DFT results

When the neutral fluorine vacancy (V_{F}) (site 1 of 3) in monoclinic CuZnF₅ (No. 15) (28 atoms per supercell) is calculated with HSE12 (remark: not the ground state; doubtful), the computed largest E_g near the Fermi energy is 1.794 eV. When the neutral oxygen vacancy (V_{O}) in laurionite-type BaHOCl (32 atoms per supercell) is calculated with HSE, the computed largest E_g near the Fermi energy is 5.506 eV and the computed energy of the lowest unoccupied state relative to the highest occupied state is 5.506 eV. When elpasolite K₂NaCuF₆ is calculated with r²SCAN, the computed largest E_g near the Fermi energy is 5.249 eV and the computed energy of the lowest unoccupied state relative to the highest occupied state is 1.930 eV. We ran HSE on monoclinic ordered LiInS₀.₅Te₁.₅ (No. 5) and found that its computed largest E_g near the Fermi energy is 2.261 eV and its computed energy of the lowest unoccupied state relative to the highest occupied state is 2.261 eV. When an indium dopant on a calcium site (In_{Ca}) in CaO (calcia) (1 out of 27) is calculated with r²SCAN, the computed largest E_g near the Fermi energy is 2.851 eV and the computed energy of the lowest unoccupied state relative to the highest occupied state is 0.468 eV. In experiments on undoped CaO (NaCl type, Fm-3m), the band gap is 7.0 eV (approximate value). When GaAs (gallium(III) arsenide) is calculated with HSE, the computed largest E_g near the Fermi energy is 1.532 eV and the computed energy of the lowest unoccupied state relative to the highest occupied state is 1.532 eV. As measured, it has a band gap of 1.42 eV (300 K, bulk). We ran B1WC on a bismuth dopant on an iron site (Bi_{Fe}) in tetragonal Cs₃FeBr₅ (No. 140) (1 out of 4) (remark: doubtful) and found that its computed largest E_g near the Fermi energy is 1.864 eV. When the neutral rhodium self-interstitial (Rhᵢ) in rhombohedral Na₂LiRhCl₆ (No. 146) (30 atoms per supercell) is calculated with r²SCAN+D3(BJ)-ATM, the computed largest E_g near the Fermi energy is 0.712 eV and the computed energy of the lowest unoccupied state relative to the highest occupied state is 0.712 eV. We ran HISS on Ga4P2AsSb (Pm) and found that its computed largest E_g near the Fermi energy is 1.030 eV and its computed energy of the lowest unoccupied state relative to the highest occupied state is 1.030 eV. We ran HSE on cubic ordered Mg₀.₇₅Cd₀.₂₅Se (No. 215) and found that its computed largest E_g near the Fermi energy is 2.990 eV and its computed energy of the lowest unoccupied state relative to the highest occupied state is 2.990 eV. When tetragonal Al₂SnTe (No. 122) is calculated with PBEsol+D3, the computed largest E_g near the Fermi energy is 1.046 eV and the computed energy of the lowest unoccupied state relative to the highest occupied state is 1.046 eV. When a neutral interstitial argon atom (Arᵢ) in monoclinic ordered LaTa₀.₅Nb₀.₅O₄ (No. 5) (24 atoms per supercell) is calculated with GW (G0W0 from PBEsol), the computed largest E_g near the Fermi energy is 5.050 eV and the computed energy of the lowest unoccupied state relative to the highest occupied state is 5.050 eV. When cubic BaY₂O₄ (barium yttrium oxide) (No. 227) is calculated with HSE, the computed largest E_g near the Fermi energy is 4.814 eV and the computed energy of the lowest unoccupied state relative to the highest occupied state is 4.814 eV. We ran HSE on the neutral oxygen vacancy (V_{O}) in orthorhombic LaGaOSe₂ (No. 29) (40 atoms per supercell) and found that its computed largest E_g near the Fermi energy is 1.018 eV and its computed energy of the lowest unoccupied state relative to the highest occupied state is 0.851 eV. We ran r²SCAN on Pb substituting for Bi in Cs3Bi2Cl9 (P321) (1 in 4) and found that its computed largest E_g near the Fermi energy is 2.845 eV and its computed energy of the lowest unoccupied state relative to the highest occupied state is 0.268 eV. Experimentally, undoped Cs3Bi2Cl9 (Pnma) has an optical gap of 3.28 eV (spectroscopic ellipsometry). We ran DD-PBE0 on a neutral cadmium-on-zinc antisite (Cd_{Zn}) (site 2 of 2) in trigonal MgCdZn₄O₆ (No. 143) (36 atoms per supercell) and found that its computed largest E_g near the Fermi energy is 3.085 eV and its computed energy of the lowest unoccupied state relative to the highest occupied state is 3.085 eV.